Calculated properties

According to r2SCAN+U+rVV10, FeTeBr7 (space group P1, no. 1) has a mean atomic volume of 33 A^3/atom. As measured, it has a volume of 33.42 Å³/atom (diffraction). According to r2SCAN+rVV10, C4H12BrP (space group P63mc) has an n-type DOS effective mass of 0.55 m0, an effective conduction band density of states (300 K) of 1e+19 cm⁻³, a CB1–CB2 separation of 0.58 eV, an effective hole mass of 21 m0, a hole DOS effective mass of 26 m0 and a Nv at 300 K of 3.3e+21 cm⁻³. At the HSE06 level, Ag2F3 (space group R-3c, no. 167) shows a calculated energy gap for one spin direction of 3.54 eV. According to r2SCAN, Cu3Ag (space group R-3m) has a ρλ product along the least favorable axis of 8.61 ×10⁻¹⁶ Ω m². According to r2SCAN, Li2Tl3NpS6 (space group C2/m) has a magnetic moment on the neptunium atom of 0.12 μB. At the r2SCAN+rVV10 level, C14H20O6 (space group P-1, no. 2) shows a 11 component of the elastic stiffness tensor in Voigt notation of 19.3 GPa, a 12 component of the elastic stiffness tensor in Voigt notation of 9.5 GPa, a 13 component of the elastic stiffness tensor in Voigt notation of 9.0 GPa, a 22 component of the elastic stiffness tensor in Voigt notation of 24.0 GPa, a 23 component of the elastic stiffness tensor in Voigt notation of 4.7 GPa and a 33 component of the elastic stiffness tensor in Voigt notation of 16.2 GPa. At the r2SCAN level, Ni12MgB5 (space group Immm, no. 71) shows an interband part of Im ε(ω) at a photon energy of 3 eV of 11 and an interband part of Im ε(ω) at a photon energy of 5 eV of 7.2. At the r2SCAN level, Fe3Mg2P (space group R-3m, no. 166) shows a Fe 3d orbital occupancy per atom of 6.9, an occupied Fe 3d band center relative to the Fermi level of -2.48 eV, a P 3p orbital occupancy per atom of 4.1 and an occupied P 3p band center relative to the Fermi level of -5.16 eV.